ZrTi5Sn2 in I4/mmm was studied in SevenNet-l3i5 (machine-learned potential), where its Debye temperature from elastic constants equals 218.5 K.
Within r²SCAN, TlInSeI6 in I-4 is found to have a direction-averaged optical dielectric constant of 8.058 and a direction-averaged n(0) of 2.839.
Within r2SCAN+D3(BJ), Ba2SrH3O3Br3 in R3 (uniaxially strained by -1% along [11-20]) is found to have a calculated electronic band gap of 4.88 eV.
Within HSE06, CaSc2ZrO6 in R3 (under 5 GPa pressure) is found to have a calculated min. direct gap of 6.229 eV.
Within PBEsol, Sc2HfCu in P4/mmm (uniaxially strained by +0.5% along [001]) is found to have a minimum optical phonon frequency ω_min at the Γ point (imaginary modes negative) of 105.4 cm^-1.
Within MS-B86bl, In3GaAl2As6 in P3m1 (remark: doubtful: the gap is so narrow that the bands may be inverted) is found to have an effective mass of electrons of 0.03 m₀.
Within vdW-DF3-opt1, HfIrCu in Cmcm (-1.6% (010) biaxial strain) is found to have a density of electronic states g(E) within roughly 0.2 eV on either side of the Fermi level of 0.530 states/eV per atom, a total energy per atom referenced to zero strain of 8.170 meV atom⁻¹ and an average of the two in-plane principal stresses (tension taken as positive) of -4.811 GPa.
TiRu2PtAl2 in Cmmm was studied in r2SCAN+SOC, where its ΔHf equals -0.96 eV/atom.
SrAlSnH in P3m1 was studied in LDA, where its ΔHf equals -0.62 eV/atom.
Within PET-MAD-S 1.6 (machine-learned potential), Ti2CN in P3m1 is found to have a volume per atom of 9.9 Å3/atom.
Within HSE06, Ac2Lu2Te5S in Cm is found to have a volume per atom of 32.9 Å3/atom.
BaCdO2 in Pnma (keeping the SrCdO2 lattice) was studied in r2SCAN+D4, where its minimum optical phonon frequency ω_min at the Γ point (imaginary modes negative) equals 66.90 cm^-1, its direction-averaged optical dielectric constant equals 4.681 and its direction-averaged n(0) equals 2.164.
Within PBEsol, Na2LiTaS4 in P-42m (uniaxially strained by +1% along [100]) is found to have a total energy per atom referenced to zero strain of 0.270 meV atom⁻¹ and a uniaxial stress (tension positive) of 0.241 GPa.
NaLi2Zr3Rh3Sn3 in Imm2 was studied in r²SCAN, where its volume per atom equals 17.2 Å3/atom.
Within PBEsol, L12 TiCo3 in Pm-3m (+2.4% biaxial strain in the (110) plane) is found to have a volume per atom of 11.5 Å3/atom. Experimentally, unstrained TiCo3 (Pm-3m) has a volume of 11.80 Å³/atom (diffraction).
Within vdW-DF3-opt2, Ta5W in P-3m1 (under 16 GPa pressure) is found to have a calculated electronic band gap of 0.00 eV.
Zn2Si2Bi3Sb in C2 was studied in PBEsol, where its minimum optical phonon frequency ω_min at the Γ point (imaginary modes negative) equals 33.79 cm^-1.
SbNbO4 in I41/a was studied in LDA (remark: doubtful: it includes the strain energy of another functional's geometry), where its ΔHf equals -2.35 eV/atom.
Within r2SCAN+D3(BJ), Pt3Se4Te2 in P3m1 (under 1 GPa pressure) is found to have a density of electronic states g(E) within roughly 0.2 eV on either side of the Fermi level of 0.289 states/eV per atom.
Rb2InBiI6 in R-3 was studied in PBEsol (remark: without LO-TO splitting), where its ω_max(Γ) equals 109 cm^-1.
Within HSE06, Sr2CuInO3S in P4/nmm is found to have a calculated electronic band gap of 2.00 eV. Experimentally, it has a band gap of 2.29 eV (powder, diffuse reflectance).
Within PBEsol, MoNiAs in P-62m is found to have an elastic tensor component C44 of 99.23 GPa, a polycrystalline Poisson's ratio ν (Hill average) of 0.331, a longitudinal wave speed cL in a polycrystal of 6.020 km s⁻¹, a polycrystalline shear wave velocity of 3.028 km s⁻¹ and a Debye temperature from elastic constants of 428.2 K.
Within LDA, 2H-BaNiO3 in P63/mmc (-2% uniaxial strain along [0001]) is found to have a calculated electronic band gap of 1.12 eV.
CsCaP in P4/nmm (+0.5% (001) biaxial strain) was studied in r2SCAN+D4, where its volume per atom equals 34.8 Å3/atom.